Simulation summary

* In3AlP2As2 (space group P3m1), -4.5% uniaxial strain along [1-100]: GFN1-xTB (tight binding) atomic volume 24.9 Å³/atom
* rhombohedral Cd3HgP4Sb4 (space group R3m, rhombohedral): HSE06 hybrid DFT atomic volume 23.6 Å³/atom
* trigonal Ge3PbSi2 (space group P3m1, trigonal): HISS+SOC atomic volume 23.8 Å³/atom
* orthorhombic silicon carbide (SiC) (space group Ama2, orthorhombic): HSE06 hybrid DFT atomic volume 11.0 Å³/atom; vs experimental value: SiC (R3m): volume 10.33 Å³/atom (diffraction)
* rhombohedral ordered Zr0.5Ti0.5Sb (space group R-3m, rhombohedral): r2SCAN+SOC atomic volume 23.3 Å³/atom
* tetragonal CCaCuN (space group P4/nmm, tetragonal): DFT (PBEsol) atomic volume 11.3 Å³/atom
* tetragonal AgCdZr2 (space group P4/mmm, tetragonal): DFT (PBEsol) atomic volume 19.8 Å³/atom
* AlIn3S2Se4 (space group P1): DFT-LDA atomic volume 25.9 Å³/atom
* V4Ta (space group R-3m): DFT (PBEsol) atomic volume 13.9 Å³/atom
* orthorhombic Ag3AuLa (space group Imm2, orthorhombic): DFT (PBEsol) atomic volume 21.0 Å³/atom
* cubic BeSe4Zn3 (space group P-43m, cubic): DFT (PBEsol) atomic volume 20.9 Å³/atom
* monoclinic O7Ti2Tl2 (space group C2/m, monoclinic): r2SCAN meta-GGA atomic volume 14.6 Å³/atom
* MgLa2SnO6 (space group R-3): SevenNet-0 (machine-learned potential) atomic volume 13.3 Å³/atom
* tetragonal Mg5SeZn (space group P4/mmm, tetragonal): HSE06 hybrid DFT atomic volume 22.3 Å³/atom
* orthorhombic germanium monosulfide, ε_[001] = -0.8%, uniaxial: r2SCAN+rVV10 atomic volume 21.0 Å³/atom; vs experimental value: unstrained GeS (Pnma): volume 20.48 Å³/atom (diffraction)
* orthorhombic CsTe3V (space group C222_1, orthorhombic): DFT (PBEsol) atomic volume 32.4 Å³/atom